1. AuSi4 (space group Ccce): r2SCAN+SOC D(EF) 0.387 states/eV per atom
2. rhombohedral GeSe (space group R3m): GW (G0W0 from PBE) (remark: doubtful: the step to a band edge, which was taken from another method's bands, may not hold here) calculated Eg^dir 0.234 eV; vs measured: GeSe (orthorhombic layered, Pnma): smallest direct gap = 1.21 eV (300 K, photoreflectance)
3. TaMoS2Se2 (space group P3m1), -3% biaxial strain parallel to (0001): PBE+D3(BJ) lattice constant a 3.191 angstrom, unit-cell parameter c 12.47 angstrom, crystal density 7.534 g/cm^3, average distance from each atom to its closest neighbor 2.457 angstrom, shortest Se–X distance (X in the first shell) 2.522 angstrom, d_max from Se to its first coordination shell 2.567 angstrom
4. InGa2Sb3 (space group P6_3mc): LDA cell volume per atom 29.8 A^3/atom
5. ordered Zn0.5Cd0.5CO3 (space group R-3): WC (remark: doubtful: it includes the strain energy of another functional's geometry) E_form -1.39 eV/atom
6. ScAlO3 (space group R3), R3-ordered, unlike-pair fraction 71%: PBE (remark: doubtful: it includes the strain energy of another functional's geometry) energy difference ΔE with respect to the R3c ordered configuration 34.07 meV/atom
7. Ca4PI5 (space group I4/mmm): GLLB-SC calculated Eg^dir 4.057 eV
8. rhombohedral perovskite KNbO3, +1% [11-20] uniaxial strain: PBE (remark: doubtful) minimum optical phonon frequency ω_min at the Γ point (imaginary modes negative) 151.9 cm⁻¹